DFT results

formula	space group	case	method	remark	result	observed
wurtzite-derived Mg₂PN₃	-	-	LAK	-	volume 11 Å³/atom	volume 10.87 Å³/atom (diffraction)
IrGe	C2/m	-	DFT (PBEsol)	-	density of states within about 0.2 eV of the Fermi level 0.357 states/eV per atom; shear modulus (Hill average) 90.98 GPa; Young's modulus (Hill average) 237.6 GPa; Poisson's ratio (Hill average) 0.306; longitudinal speed of sound in a polycrystal 4.841 km/s; transverse speed of sound in a polycrystal 2.561 km/s	-
HfZrTiTe₆	Cm	-1% strain applied along the [010] axis	rev-vdW-DF2	-	density of states within about 0.2 eV of the Fermi level 0.368 states/eV per atom; energy relative to the unstrained cell 0.678 meV/atom; uniaxial stress, positive in tension -0.688 GPa	-
rhombohedral ScCuO₂	-	(112̄0)-plane biaxial strain: +4.5%, cell clamped out of plane	hybrid DFT (HSE06)	-	mean distance to the nearest neighbour 1.980 Å; shortest distance from O to its first shell of neighbours 1.918 Å; longest distance from O to its first shell of neighbours 1.918 Å	-
Pb₄Ge₇C₅	Pm	at p = 10 GPa	DFT (PBEsol)	-	volume 17 Å³/atom	-
BAlN₂	Pca2₁	-	DFT (PBEsol)	-	volume 8 Å³/atom	-
InAlCl₆	C2	-	DFT (LDA)	-	volume 23 Å³/atom	-
Mg₄CoCu₃	P4/mmm	-	hybrid DFT (HSE06)	-	volume 16 Å³/atom	-
NbWZr₂S₈	P3m1	at p = 1.5 GPa	r²SCAN+D3(BJ)	-	change in volume -3.341 %	-
niobium(IV) selenide (NbSe₂)	P6₃/mmc	biaxially strained by -2% in the (0001) plane	r²SCAN+D3(BJ)	-	strain normal to the (0001) plane 0.968 %	-
Mg₂In₃MnS₈	R3̄m	-	hybrid DFT (HSE06)	-	largest spin moment on one atom 4.191 μB	-
Y₄Sn₃Si₅	C2	-	optPBE-vdW	-	formation energy -0.4 eV/atom	-
Cu4SnO5	I4/m	-	vdW-DF-cx	doubtful: it includes the strain energy of another functional's geometry	formation energy -0.8 eV/atom	-
dicalcium ruthenate (Ca₂RuO₄)	Cmce	at p = 12 GPa	hybrid DFT (HSE06)	-	computed band gap 0.0 eV	-
Hf₂ZrTiO₈	Pm	-	DFT (PBEsol)	-	shortest distance from Ti to its first shell of neighbours 1.799 Å; longest distance from Ti to its first shell of neighbours 2.011 Å	-
BaPdSe3	P63/mmc	-	DFT (PBEsol)	without LO-TO splitting	highest zone-center phonon 238 cm-1	-